How well do first-principles methods describe half-Heusler DyPtBi?

Lattice constant a. Calculations give 6.779 Å with DFT (PBE) and 6.664 Å with DFT (PBEsol). Experiment gives 6.644 Å (single crystal).